Crystal & Symmetry & System & Functional & Remark & Result & observed \\
\hline
FeNbGe2(100) & P4/nmm & 5.4 Å slab & GGA-PBEsol & - & density of states within about 0.2 eV of the Fermi level 0.703 states/eV per atom; spin polarisation near the Fermi level 7.52 %; largest spin moment on one atom 2.215 μB & - \\
SnGeSe4 & P1 & - & WC & - & theoretical band gap 1.27 eV & - \\
BiSb3Te6 & Imm2 & (100) surface, 8.7 Å film & AM05 & doubtful: it includes the strain energy of another functional's geometry & surface energy 0.21 J/m2 & - \\
SnGe2Si13 & Cm & neutral Ge-site vacancy (VGe) (next to 1 Ge and 3 Si), 32-atom simulation cell & PBE0-1/3 & doubtful: the cell, or its vacuum, may be too small for this result & theoretical widest gap near the Fermi level 1.575 eV; theoretical gap between filled and empty levels 1.575 eV & - \\
BaMg4In8 & C2/m & neutral Mg vacancy, 26-atom cell & LDA & - & density of states within about 0.4 eV of the Fermi level 0.442 states/eV per atom & - \\
CoCu(10-11) & R-3m & 8.5 Å slab & HSE & doubtful: it includes the strain energy of another functional's geometry & surface energy 1.56 J/m2 & - \\
YbPdZn & - & (001) slab, approx. thickness 8 Å, La instead of the outermost Yb & HSE & - & work function 2.61 eV & - \\
La2W3O12 & C2/c & Cd substituting for La, 1 in 4 & HSE & - & theoretical widest gap near the Fermi level 2.980 eV; theoretical gap between filled and empty levels 2.392 eV; net spin moment of the cell 1 μB; largest spin moment on one atom 0.671 μB & - \\
Ca3Au8Si3 & P-1 & neutral Si vacancy (5-fold site), 28-atom cell & vdW-DF-C09 & - & density of states within about 0.4 eV of the Fermi level 0.341 states/eV per atom & - \\
VO2 & Cmcm & (100) surface, 8.4 Å film & HSEsol & - & net moment 0.33 μB/atom & - \\
PdAg2GaF6(110) & P-1 & 9.7 Å slab & r²SCAN+SOC & doubtful: it includes the strain energy of another functional's geometry & surface energy 0.47 J/m2 & - \\
Cd2Zn3S5 & Cm & - & PBE0-1/3 & - & theoretical widest gap near the Fermi level 3.950 eV; theoretical gap between filled and empty levels 3.950 eV & - \\
Ta3NbW8 & P3m1 & neutral W-site vacancy (VW) (site 2 of 8), 36-atom supercell, elemental reference states & GAM & doubtful: it includes the strain energy of another functional's geometry & defect formation energy 6.49 eV & - \\
perovskite BaHfS3 & - & - & GGA-PBEsol & - & lattice constant a 7.025 Å; lattice constant b 9.878 Å; lattice constant c 6.924 Å; density 5.695 g/cm³; mean distance to the nearest neighbour 2.633 Å; shortest distance between two atoms 2.507 Å & a = 7.002, b = 9.915, c = 6.995 Å (on the paper's own axes) \\
CsLi2BiBr6 & R-3 & Pd substituting for Li, 1 in 6 & SOGGA & - & net spin moment of the cell 1 μB; largest spin moment on one atom 0.612 μB & - \\
Mg4STe3 & Pmm2 & As-on-S substitution (AsS), 1-in-4 replacement & MACE-MPA-0 (machine-learned potential) & - & substitution energy 1.87 eV & - \\
BaSr4Zn & P4/mmm & Al-on-Zn substitution (AlZn), 1-in-4 replacement & GGA-PBEsol & doubtful & substitution energy 0.06 eV & - \\
AgIn2Te3I(010) & Cm & 11.1 Å slab & GGA-PBEsol & - & mean distance to the nearest neighbour 2.729 Å; distance between the film's outermost nuclei 9.808 Å; shortest distance between two atoms 2.587 Å & - \\
CaZrFe4Si4 & P4/mmm & Ge-on-Si substitution (GeSi) (5-fold site), 1-in-16 replacement & GGA-PBEsol & doubtful: the cells may be in different spin or electronic states, so their differences needn't come from the stated change & lattice constant a 3.843 Å; lattice constant c 9.591 Å; change in volume per atom 0.456 % & - \\
In12GaSn3 & P4/mmm & neutral In-site vacancy (VIn) (site 1 of 5), 32-atom simulation cell & LDA & - & density of states within about 0.4 eV of the Fermi level 0.504 states/eV per atom & - \\
CsKMgPb & Pm & Ga-on-Pb substitution (GaPb), 1-in-12 replacement & HSE & - & substitution energy 1.21 eV & - \\
plumboselite (Pb3SeO5) & - & In-on-Se substitution (InSe), 1-in-4 replacement & r²SCAN & - & net spin moment of the cell 1 μB; largest spin moment on one atom 0.296 μB & - \\
Hf2TiS2Se4 & - & sheet & HSE & - & theoretical widest gap near the Fermi level 1.014 eV; theoretical gap between filled and empty levels 1.014 eV & - \\
Ba2Se3(010) & Cmc2_1 & 4.4 Å slab & HSE12 & - & theoretical smallest direct gap 3.167 eV & - \\
Sb2SnSe5 & P1 & neutral Se-on-Sb antisite (SeSb) (site 1 of 2), 32-atom supercell, elemental reference states & r²SCAN & doubtful: it includes the strain energy of another functional's geometry & defect formation energy 1.28 eV & - \\
Mn3SnC & Pm-3m & - & r²SCAN & - & density of states within about 0.4 eV of the Fermi level 0.579 states/eV per atom; spin polarisation near the Fermi level -28.75 %; largest spin moment on one atom 3.455 μB & ordered moment 2.4 μB (cubic antiperovskite, powder, for Mn, neutron diffraction) \\
Au3Cu(110) & Pmmm & 8.1 Å slab & r²SCAN & - & surface energy 1.17 J/m2 & - \\
BaSrNiF6 & P3m1 & - & HSE & doubtful: the cell and its end members may not have kept one structure & energy of mixing from Ba2NiF6 and Sr2NiF6 in the P-3m1 structure 13.31 meV/atom & - \\
La2Ir4Sn3Ge & P-4m2 & - & r²SCAN & - & lattice constant a 4.456 Å; lattice constant c 10.69 Å & - \\
La2TaN3O(100) & Immm & 7.9 Å slab & r²SCAN & - & electron affinity 1.64 eV & - \\
La2BiO2 & I4/mmm & Ti-on-La substitution (TiLa), 1-in-10 replacement & r²SCAN & - & lattice constant a 4.036 Å; lattice constant c 13.92 Å; mean distance from the doped site to its 4 nearest neighbours 1.936 Å; change in volume per atom -4.124 % & - \\
GeAsSe & - & P-on-As substitution (PAs) in a sheet, 1-in-12 replacement & GGA-PBEsol & - & electron affinity 4.23 eV & - \\